First-principles data

Crystal	Space group	Case	Functional	Remark	Calculated VBM–CBM gap [eV]	expt.
Au2BaSn	R-3m	-	GGA-PBEsol	-	0.00	-
HgSe	C2	-	TM	-	0.72	HgSe (F-43m): band gap 0.0 eV (zero-gap material)
InSn2(001) slab	I4/mmm	14.7 Å thick layer	HSE06 hybrid DFT	-	0.00	-
AuCa3Ge2Sn3(10-10) slab	P-62m	6.5 Å thick layer	HSE06 hybrid DFT	-	0.00	-
barium magnesium fluoride(010) slab	Cmc2_1	14.6 Å thick layer	HSE12	-	9.07	bulk BaMgF4 (Cmc21): optical gap 9.5 eV (absorption onset from transmission and excitation spectra)
americium oxychloride(100) slab	P4/nmm	7.9 Å thick layer	HSEsol	doubtful	2.40	-
BrCs4H3	Pmmm	-	DFT-LDA	-	2.13	-
BeCuGaSe3(010) slab	Cm	3.8 Å thick layer	GGA-PBEsol	-	1.52	-
As2C2Nb3Ti	P3m1	-	r2SCAN meta-GGA	-	0.00	-
CaLa2ORhS5	P1	-	HSE06 hybrid DFT	doubtful: the cells may be in different spin or electronic states, so their differences needn't come from the stated change	0.00	-
Cu4Si2Y3(001) slab	C2/m	7.7 Å thick layer	GGA-PBEsol	-	0.00	-
Cu2FeNi(110) slab	P4mm	7.1 Å thick layer	r2SCAN meta-GGA	-	0.00	-